| crystal | symmetry | system | theory | remark | net magnetic moment μ [μB/atom] | measured |
|---|---|---|---|---|---|---|
| EuS | Fm-3m | - | PBEsol | - | 3.45 | saturation moment per atom 3.4 μB (powder, saturation magnetization extrapolated to 0 K) |
| SrMn3O7 | Pmmn | - | PBE+U | - | 0.00 | - |
| AgCo | P-6m2 | - | PBEsol | doubtful | 0.85 | - |
| MnFe6Ni | P4/mmm | - | PBEsol | - | 1.95 | - |
| V2Ba4O9 | P63/m | - | r²SCAN | - | 0.00 | - |
| MgMn4O8 | R-3m | spins ferromagnetic | r²SCAN | - | 0.93 | - |
| L10 FePt | P4/mmm | - | PBEsol | - | 1.66 | net moment 1.7 μB/atom |
| SnPt2Eu2 | P4/mbm | - | PBE+U | - | 2.83 | - |
| L12 FePt3 | - | - | r²SCAN | not the ground state | 1.18 | Fe0.25Pt0.75 (alloy, Fm-3m): saturation moment per atom 0.94 μB (4.2 K, magnetization) |
| Ni2PdPt3Fe2 | Pmm2 | -0.8% [001] uniaxial strain | PBEsol | - | 1.13 | - |
| PdCo3 | P-3m1 | - | PBEsol | - | 1.33 | - |
| ordered EuGa0.5Al1.5 | R-3m | -0.75% isotropic strain within the (0001) plane | PBEsol | - | 2.32 | - |
| Sn2ZnCuO6 | R3 | at p = 4 GPa | PBE+D3 | - | 0.10 | - |
| Pt2Co3Fe3 | Pmmm | uniaxial ε_[100] = +2.25%, ε⊥ = 0 | PBEsol | - | 1.78 | - |
| Cr11RbO17 | R3m | - | r²SCAN | - | 1.14 | - |
| NiCoBi2O6 | P4mm | - | BLYP | - | 0.13 | - |